Simulation summary

formula, symmetry, system, method, remark, result, lab value
chalcopyrite AgAlSe2, "I-42d, no. 122", "neutral Se interstitial (Se_{i}), 32-site supercell, all Δμ = 0 relative to the elemental phases", PET-OMat-S (machine-learned potential), -, ΔE_f 1.62 eV, -
Y2CdS4, "I41/amd, no. 141", -, PBEsol, -, calculated largest spacing between adjacent energy levels near the Fermi level 0.974 eV; calculated ε(lowest unoccupied) − ε(highest occupied) 0.974 eV, -
Hf2TaNbTi4O16, Imm2, -, PBE, doubtful, mean density of states in a window of roughly ±0.4 eV centred on E_F 0.308 states/eV per atom; spin polarization P close to the Fermi level 54.86 %, -
Li2MnCoAs2, "P-4m2, no. 115", "(001) face, thickness t = 18.7 Å", r2SCAN, doubtful, electron work function 3.39 eV, -
ZnHfO3, "R3c, no. 161", "(11-20) face, thickness t = 7.9 Å", PBEsol, -, average nearest-neighbor distance 1.965 Å; film thickness (nucleus to nucleus) 7.243 Å; separation of the closest pair of atoms 1.844 Å, -
double perovskite Ba2NiMoO6, Fm-3m, -, PBEsol, -, largest on-site spin moment 1.611 μB, "ordered moment 2.04 μB (for Ni, neutron powder diffraction)"
Na2ReI6, "R-3, no. 148", -, SCAN, -, calculated E_g 1.44 eV, -
In3AlGa2N6, "Cm, no. 8", -, PET-OMAD-S (machine-learned potential), -, polycrystalline shear modulus in the Voigt-Reuss-Hill approximation 69.13 GPa; aggregate Young's modulus Y (VRH) 180.1 GPa; ω_max(Γ) of the simulation cell 689.9 cm⁻¹; alloy formation enthalpy from the R3m parent compounds InGaN2 and InAlN2 -1.655 meV atom⁻¹, -
NaLiTa2O6, "R3, no. 146", "neutral Na-on-Li antisite defect (NaLi), 40-site supercell, all Δμ = 0 relative to the elemental phases", PBE, -, ΔE_f 0.34 eV, -
SnGe4Si, "P3m1, no. 156", "neutral Ge-on-Si antisite defect (GeSi), 24-atom supercell", optB86b-vdW, -, mean density of states in a window of roughly ±0.4 eV centred on E_F 0.079 states/eV per atom, -
Al, -, "(111) face, thickness t = 11.7 Å", LDA, -, mean density of states in a window of roughly ±0.2 eV centred on E_F 0.469 states/eV per atom, -
stishovite (SiO2), "P42/mnm, no. 136", "(001) face, thickness t = 16.2 Å", non-SCC DFTB (tight binding), -, E_surf 2.33 J m⁻², SiO2 (amorphous): mean surface energy 0.27 J/m² (surface enthalpy)
Pt5S2Se8, P-3m1, "neutral Pt interstitial, 45-atom cell, from the pure elements", PBE+D3(BJ), -, ΔE_f 1.75 eV, -
B2 CoAl, Pm-3m, "(110) surface, 8.0 Å film", PBEsol, -, average nearest-neighbor distance 2.412 Å; film thickness (nucleus to nucleus) 6.181 Å; separation of the closest pair of atoms 2.382 Å, -
Ni4GeSi3, Amm2, -, PET-OMat-S (machine-learned potential), -, formation energy per atom -0.38 eV/atom, -
B2 LiAg, -, "(110) face, thickness t = 17.6 Å", PBE, doubtful, mean density of states in a window of roughly ±0.2 eV centred on E_F 0.331 states/eV per atom, -
ordered ZnSe0.5Te0.5, "R3m, no. 160", -, PW91, doubtful: it includes the strain energy of another functional's geometry, formation energy per atom -0.58 eV/atom, -
ordered Ge0.75Si0.25, "P-4m2, no. 115", "(100) face, hydrogen-terminated film, 9.9 Å thick", PET-OMat-S (machine-learned potential), -, surface energy referenced to the bulk and molecular H2 0.207 J m⁻², -
Pd5Pt3, "I4/mmm, no. 139", -, LDA, -, mean density of states in a window of roughly ±0.4 eV centred on E_F 1.557 states/eV per atom, -
black As, -, "nanosheet, thickness 1 layer", LDA, -, E_vac − E_CBM 4.13 eV, -
wurtzite ZnS, "P63mc, no. 186", "Fe-for-Zn substitution (FeZn), 12.5% Fe doping", HSE06, doubtful, calculated largest spacing between adjacent energy levels near the Fermi level 2.953 eV, "undoped ZnS (2H, P63mc): band gap 3.91 eV (2 K, gap at Gamma)"
NaCuZn2H6, "Fm-3m, no. 225", -, SCAN, -, cell volume per atom 8.9 Å³/atom, -
B2 NiAl, -, "(110) face, thickness t = 18.2 Å", PET-OMat-S (machine-learned potential), -, E_surf 1.57 J m⁻², -
Li2PdAl, F-43m, "neutral Li-on-Pd antisite, 32-atom cell, from the pure elements", PET-MAD-S 1.6 (machine-learned potential), -, ΔE_f 1.85 eV, -